Compound  Symmetry  Case  experiment  Theory  Remark  Result
NbRh2Hg  I4/mmm, No. 139  +2% biaxial strain in the (001) plane, other dimensions held  -  DFT (r2SCAN)  -  lowest optical phonon at the zone centre (negative if imaginary) 73.39 cm⁻¹
Zn4S3Se  I4/mmm, No. 139  -  -  PET-MAD-S 1.6 (machine-learned potential)  -  energy of formation -0.66 eV per atom
GaAlN2  P-4m2, No. 115  -0.8% biaxial strain in the (001) plane  -  DFT (PBEsol)  -  volume 10.8 Å³ per atom
Ba2Rh2Zn  R-3m, No. 166  -  -  DFT (r2SCAN)  -  volume 33.2 Å³ per atom
Zr2PdNi3In2  P-4m2  -  -  DFT (r2SCAN)  -  density 8.982 g/cm³; mean distance to the nearest neighbour 2.734 Å; lattice constant a 4.488 Å; lattice constant c 6.376 Å; mean distance from the Ni site to its 8 nearest neighbours 2.743 Å
Pt2CuAl  P4/mmm, No. 123  -  -  DFT (PBEsol)  -  resistivity at 300 K 11.4 μΩ cm
CuPS3  P4_2/mnm, No. 136  +3.6% uniaxial strain along [001]  unstrained CuPS3 (P42/mnm): band gap 2.2 eV (298 K, UV-vis diffuse reflectance)  DFT (PBEsol)  -  calculated smallest direct gap 1.199 eV
Li2AgAsS4  I-42m, No. 121  +3% biaxial strain in the (100) plane  -  DFT (PBEsol)  -  lowest optical phonon at the zone centre (negative if imaginary) 52.15 cm⁻¹; mean electronic relative permittivity 6.449; long-wavelength refractive index (mean over directions) 2.539
LiSi2P3  Imm2, No. 44  +1.5% shear strain between [001] and [100]  -  hybrid DFT (HSE06)  -  mean distance to the nearest neighbour 2.247 Å; shortest distance from P to its first shell of neighbours 2.190 Å; longest distance from P to its first shell of neighbours 2.458 Å
Ag2ZnSnS4  Pc  +0.75% biaxial strain in the (001) plane  -  PET-MAD-S 1.6 (machine-learned potential)  without LO-TO splitting  top optical phonon 333 cm⁻¹
NbS2F2  P-1  at 1 GPa  -  HSE06+D3(BJ)  -  calculated smallest direct gap 2.714 eV
Be3ZnSe4  Amm2, No. 38  -  -  DFT (r2SCAN)  -  volume 18.6 Å³ per atom
YFe2Ga2C  P4/mmm, No. 123  -3% biaxial strain in the (001) plane  -  DFT (r2SCAN)  without LO-TO splitting  top optical phonon 650 cm⁻¹
TaNb2Co2Mo  Cmmm, No. 65  -  -  SG4  -  elastic Debye temperature 345.5 K
SnSiGe2  R3m, No. 160  at 0.5 GPa  -  TM  -  density of states within about 0.2 eV of the Fermi level 0.066 states/eV per atom
CsK2Rb2F5  C2/m, No. 12  -  -  PBEsol+D3(BJ)  -  energy of mixing from CsRb4F5 and CsK4F5 in the C2/m structure 2.416 meV/atom
Rh2Ni3  Immm  -1.5% biaxial strain in the (100) plane  -  hybrid DFT (HSE06)  -  calculated band gap 0.00 eV
C6Br4O6Ru2  C2/m, No. 12  at 2 GPa  -  r²SCAN+D3(BJ)  without LO-TO splitting  top optical phonon 2187 cm⁻¹
BeZn2Ge3As6  C2  -  -  DFT (r2SCAN)  -  density 5.184 g/cm³; mean distance to the nearest neighbour 2.357 Å; lattice constant a 12.43 Å; lattice constant b 5.569 Å; lattice constant c 7.871 Å; β of the conventional cell 108.4 °
ZnCdS2  P4/mmm, No. 123  -  -  DFT (r2SCAN)  doubtful: the cell and its end members may not have kept one structure  energy of mixing from CdS and ZnS in the Fm-3m structure 58.98 meV/atom
hcp Rh  -  at 4 GPa  -  PBEsol+SOC  doubtful  mean Fermi velocity 3.825 10⁵ m/s
Sc2InAlN4  P2/m, No. 10  -  -  SG4  without LO-TO splitting  top optical phonon 676 cm⁻¹
MgTe  F-43m  -  MgTe (phase not stated): zone-centre TO phonon 235 cm⁻¹ (300 K, Raman spectroscopy)  DFT (r2SCAN)  without LO-TO splitting  top optical phonon 238 cm⁻¹
K2NaLiS2  P-4m2, No. 115  -  -  DFT (r2SCAN)  -  volume 23.8 Å³ per atom